tetragonal BeZnGe$_{2}$As$_{4}$ in I$\bar{4}$, #82, -0.5% uniaxial strain along [110] by MN12-SX → calculated band gap 0.98 eV
triclinic SrCaI$_{2}$Br$_{2}$ in P$\bar{1}$, #2 by HSE06 → calculated band gap 4.32 eV
Ca2AgPtIn4 in Amm2 by HSE06 → calculated band gap 0.00 eV
stannite Cu$_{2}$HgSnSe$_{4}$ in I$\bar{4}$2m, #121 by AM05 → calculated band gap 0.00 eV; vs lab value: band gap = 0.17 eV (tetragonal)
monoclinic HgTl$_{2}$PbCl$_{4}$ in C2/m, #12, -2% biaxial strain in the (100) plane by HSE06 → calculated band gap 2.39 eV
BeHgZn₂Te₄ in P4̄m2 by HSE06 → calculated band gap 1.70 eV
monoclinic AuPS$_{2}$ in Pm, #6 by PBE0 → calculated band gap 2.12 eV
orthorhombic K$_{4}$PdPtH$_{4}$ in Cmmm, #65 by GGA-PBEsol → calculated band gap 0.91 eV
TiSi2-type TiGe$_{2}$, -0.5% biaxial strain in the (001) plane by HSE06 → calculated band gap 0.00 eV; vs lab value: unstrained TiGe2 (Fddd): band gap = 0 eV (metallic, no gap)
Ca2NI in P63/mmc, at 1 GPa by LDA → calculated band gap 2.22 eV
NbSSe in P3m1 by LDA (VWN) → calculated band gap 0.00 eV
orthorhombic Cd$_{2}$ZnSe$_{3}$ in Cmc2$_{1}$, #36, on the lattice of Cd2ZnS3 by HSE06 → calculated band gap 2.19 eV; vs lab value: unstrained Cd2ZnSe3 (alloy, P63mc): band gap = 1.99 eV (295 K, photoluminescence)
trigonal InAl$_{2}$AsSb$_{2}$ in P3m1, #156 by evGW0@r²SCAN → calculated band gap 0.65 eV
cubic LaAu$_{4}$Zn in F$\bar{4}$3m, #216, on the lattice of LaPt4Zn by HSE06 → calculated band gap 0.00 eV
orthorhombic Ti$_{3}$Ru in Immm, #71 by WC → calculated band gap 0.00 eV
rhombohedral BaCaTe$_{2}$ in R$\bar{3}$m, #166 by HSE06 → calculated band gap 2.20 eV